Computed values

NbMoPt6 (P4/mmm) / MACE-MPA-0 (machine-learned potential) (remark: without LO-TO splitting) / highest zone-center phonon 190 cm-1
LaMnO3 (Pm-3m) / rev-vdW-DF2 / volume 12 Å³/atom [measured: LaMnO3 (Pnma): volume = 12.14 Å³/atom (diffraction)]